First-principles data

Crystal  Symmetry  System  experiment  Method  Volume per atom [A^3/atom]
LaAg3Al  Cm  -  -  DFT-PBEsol  21
Be$_2$Zn$_3$Se$_3$Te$_2$  #160  -  -  MACE-MPA-0+D3(BJ) (machine-learned potential)  23
tetragonal AGS  -  -  volume = 21.30 Å³/atom (diffraction)  PET-OMAD-S (machine-learned potential)  21
CaLiAs  #139  -  -  PET-OMAD-S (machine-learned potential)  21
YAlV$_2$O$_8$  #82  -  -  SevenNet-0 (machine-learned potential)  11
K$_2$PtS$_2$  #71  under biaxial strain of +1% in the (010) plane  unstrained K2PtS2 (Immm): volume = 23.82 Å³/atom (diffraction)  DFT (r2SCAN)  24
InGa$_2$Sb$_3$  #21  -  -  PET-MAD-S 1.6+D3(BJ) (machine-learned potential)  30
hexagonal WSi2  P6222  -0.8% uniaxial strain along [11-20]  unstrained WSi2 (I4/mmm): volume = 13.48 Å³/atom (diffraction)  PET-MAD-S 1.6 (machine-learned potential)  13
CN2OS2  P212121  at 4 GPa  -  r²SCAN+D3(BJ)  14
Ni$_3$In$_2$Sn  #155  -  -  SevenNet-l3i5 (machine-learned potential)  18
HgCd2S2Se  R3m  -  -  DFT-PBEsol  26
Hg3ZnS3Se  P3m1  -  -  DFT (r2SCAN)  25
Zn$_2$HgO$_3$  #166  -  -  DFT (LDA)  12
SnBr$_2$ (stannous bromide)  #12  uniaxially strained by +1.5% along [100]  -  DFT (LDA)  29
Ru$_3$RhSn$_8$  #89  -  -  HSEsol+SOC  19
ordered Ta$_{1.5}$Nb$_{2.5}$Au  #38  -  -  BEEF-vdW  18